PBE+D3(BJ) run on SnGeSi4N8 [Pm], neutral Si vacancy (site 1 of 4), 28-atom cell, from the pure elements (remark: doubtful: it includes the strain energy of another functional's geometry) finished: defect formation enthalpy ΔH_f = 10.37 eV
PBE run on monoclinic CrLi₂O₃ (001) [No. 15], film thickness 9.3 Å finished: IP = 3.93 eV
PBE+D3(BJ) run on monoclinic TiHfSe₄ [No. 12], 2D sheet, 1-layer finished: average distance from each atom to its closest neighbor = 2.589 angstrom, distance between the outermost atomic planes = 3.195 angstrom, lattice parameter a = 3.612 angstrom, unit-cell edge length b = 6.253 angstrom
LDA run on rhombohedral ZrSSe [No. 160] (remark: doubtful) finished: electronic density of states near the Fermi level (within about 0.2 eV) = 0.214 states/eV per atom
LDA run on tetragonal thallium monoselenide [No. 140] finished: average volume per atom = 26.1 Å^3/atom; vs expt.: volume = 28.02 Å³/atom (diffraction)
LAK run on rammelsbergite (nickel diarsenide) [No. 58], point defect Cu_Ni, 1 of 8 replaced finished: electronic density of states near the Fermi level (within about 0.4 eV) = 0.336 states/eV per atom
HSE06@PBE run on monoclinic niobium oxydiiodide [No. 5], 2D sheet, 2L finished: theoretical E_g (direct) = 1.844 eV
r2SCAN run on monoclinic InScGe₂O₇ [No. 5] finished: electron band mass = 0.38 m0
PBE+D3(BJ) run on trigonal TiHfSe₂Te₂ [No. 156], neutral point defect Hf_Ti, 24-atom simulation cell finished: electronic density of states near the Fermi level (within about 0.4 eV) = 0.325 states/eV per atom
PET-OMat-S (machine-learned potential) run on monoclinic MnTaGe₄ (100) [No. 12], film thickness 12.2 Å finished: surface formation energy = 0.82 J/m²
LDA run on orthorhombic Si₃C₂Ge (100) [No. 44], film thickness 9.7 Å finished: IP = 5.34 eV
rev-vdW-DF2 run on BaMgSi [P4/nmm], (100) surface, 4.6 Å film finished: theoretical E_g (direct) = 0.442 eV